First-principles data

- MnS4 in P1: DFT-PBE maximum local moment m_max 2.57 μB, magnetic polarization J 0.00 T, energetic preference for ferromagnetism over the lowest-lying alternative ordering -18 meV per magnetic atom
- Y2BiO2 in I4/mmm: DFT-PBE formation energy -2.69 eV atom⁻¹
- CoCr2Se4 in Fd-3m: DFT-r2SCAN calculated electronic band gap 0.33 eV
- Eu2AsI in R-3m: DFT-r2SCAN formation energy -1.67 eV atom⁻¹
- Cs4BaBr6 in R-3c: r²SCAN+rVV10 atomic volume 43.8 Å3/atom
- TiCrH4 in P4/mmm, treated as non-magnetic: DFT-r2SCAN atomic volume 6.3 Å3/atom
- K4CuO4 in P-1: DFT-r2SCAN calculated electronic band gap 0.83 eV
- RbAg3Te2 in C2/m: r²SCAN+rVV10 magnetization M 0.00 μB per atom
- NdCuO2 in R-3m, compare: mixture: DFT-PBE (remark: 4f levels left out) PBE-optimized volume 17.57 Å3/atom, formation energy (DFT-PBE) -2.226 eV atom⁻¹ [experiment: volume = 16.99 Å³/atom (diffraction)]
- Tl2O in R-3m: DFT-PBEsol density 10.46 g cm⁻³ [experiment: density = 10.36 g/cm³ (rhombohedral)]
- Mg2MnH7 in Cmme: DFT-r2SCAN formation energy -0.21 eV atom⁻¹
- TlOF in Cmcm: r²SCAN+rVV10 magnetization M 0.00 μB per atom